{"compound": "calcium ferrite-type CaAl2O4", "space_group": "Pnma", "method": "r2SCAN meta-GGA", "static dielectric constant": 11.2}
{"compound": "Hf2GeTiO8", "space_group": "Cmm2", "method": "r2SCAN+D3(BJ)-ATM", "static dielectric constant": 43.1}
{"compound": "monoclinic lanthanum niobate", "system": "-1.2% biaxial strain in the (001) plane", "method": "r2SCAN meta-GGA", "static dielectric constant": 23.2, "experimental value": "unstrained LaNbO4 (C2/c): static permittivity 19.3 (powder, microwave dielectric measurement)"}
{"compound": "BaWO4 (barium tungstate)", "space_group": "I41/amd", "method": "r2SCAN meta-GGA", "static dielectric constant": 6.7, "experimental value": "BaWO4 (scheelite, I41/a): static permittivity 8.1 (ceramic, at microwave frequency)"}
{"compound": "YAlO3 (yttrium orthoaluminate)", "space_group": "Pnma", "system": "+2.4% uniaxial strain along [100], other dimensions held", "method": "DFT (PBEsol)", "static dielectric constant": 17.9, "experimental value": "unstrained YAlO3 (orthorhombic, Pnma): static permittivity 16 (at 1 MHz)"}
{"compound": "Al2SnS", "space_group": "I-42d", "method": "DFT (PBEsol)", "remark": "doubtful", "static dielectric constant": 17.2}
{"compound": "MgCdZn2O4", "space_group": "P-42m", "method": "r2SCAN meta-GGA", "remark": "doubtful", "static dielectric constant": 8.6}
{"compound": "GaAl4As4Sb", "space_group": "Imm2", "method": "DFT (PBEsol)", "remark": "doubtful", "static dielectric constant": 12.9}
{"compound": "GaAl3P3As", "space_group": "P3m1", "method": "r2SCAN meta-GGA", "static dielectric constant": 10.2}
{"compound": "SrHfO3 (strontium hafnate)", "space_group": "Cmcm", "system": "-1.5% biaxial strain in the (001) plane", "method": "DFT (PBEsol)", "static dielectric constant": 21.4, "experimental value": "unstrained SrHfO3 (Pnma): static permittivity 19 (approximate value)"}
{"compound": "K2LiAlH6", "space_group": "Fm-3m", "system": "at 3 GPa", "method": "DFT (PBEsol)", "static dielectric constant": 7.9}
{"compound": "ordered CdS0.75Se0.25", "space_group": "Cm", "method": "r2SCAN meta-GGA", "static dielectric constant": 9.2}